Formula	Symmetry	Case	experimental value	Theory	Remark	Highest-frequency Γ mode without LO–TO splitting [cm-1]
C49-TiSi2	-	under uniaxial strain of +1.5% in the [001] direction	-	HSE06	without LO-TO splitting	464
HfNi5	Cmmm	-3% biaxial strain in the (100) plane	-	PBEsol	without LO-TO splitting	286
cubic VS2	Pa-3	-	VS2 (P-3m1): highest zone-centre phonon 390 cm⁻¹ (powder, 5 K, far-infrared absorption in a CsI pellet)	r²SCAN	without LO-TO splitting	408
rhombohedral Hg5S3Se2	R3m	-	-	r²SCAN	without LO-TO splitting	272
orthorhombic WRuIr2	Cmcm	-	-	PET-MAD-S 1.6 (machine-learned potential)	without LO-TO splitting	237
cubic Pd3In	Pm-3m	biaxial ε∥ = +1.5%, (111) plane	-	MACE-MPA-0 (machine-learned potential)	without LO-TO splitting	165
2H-SnS2	P-3m1	-	highest zone-centre phonon 339 cm⁻¹ (single crystal, room-temperature far-infrared reflectivity)	rev-vdW-DF2	without LO-TO splitting	328
Pt3Al	Fm-3m	on the lattice of Cu3Al	-	HSE06	without LO-TO splitting	328
tetragonal ZrRu4Al3	P4/mmm	-	-	HSE06	without LO-TO splitting	358
orthorhombic Mg2Zn3S4Se	Imm2	-	-	PBEsol	without LO-TO splitting	403
tetragonal VGe2	I4/mmm	-	-	HSE12s+SOC	without LO-TO splitting	262
rhombohedral Sr3TaVO8	R3m	-	-	PBEsol	without LO-TO splitting	915
TaNbMo2P4	Pmm2	-	-	PET-OMAD-S (machine-learned potential)	without LO-TO splitting	421
γ-CuTi-type TiAg	-	-	-	HISS	without LO-TO splitting	328
cubic Ba2TiPbO6	Fm-3m	-	-	MACE-MPA-0 (machine-learned potential)	without LO-TO splitting	691
cubic AgSnBi	F-43m	-	-	PBEsol	without LO-TO splitting	109
monoclinic Hg5Se3Te2	C2/m	-	-	PET-OMAD-S (machine-learned potential)	without LO-TO splitting	137
tetragonal ZrPtCu2	P4/mmm	-	-	r²SCAN	without LO-TO splitting	206
CdZn4SeTe4	R3m	-	-	PET-OMat-S (machine-learned potential)	without LO-TO splitting	208
orthorhombic Cs2Sn2Cl5I	Amm2	biaxial ε∥ = +2%, (001) plane	-	r²SCAN	without LO-TO splitting	267
hexagonal Hf2Al	P-62m	same cell size and shape as Ti2Al	-	HSE06	without LO-TO splitting	424
tetragonal CaFe2Al3	P4/mmm	same cell size and shape as CaRu2Al3	-	SevenNet-0 (machine-learned potential)	without LO-TO splitting	282
trigonal Ti3SSe5	P3m1	at 2 gigapascals	-	r2SCAN+D3(BJ)	without LO-TO splitting	367
tetragonal GaAl2N3	I-4m2	under uniaxial strain of +0.8% in the [100] direction	-	PBEsol	without LO-TO splitting	759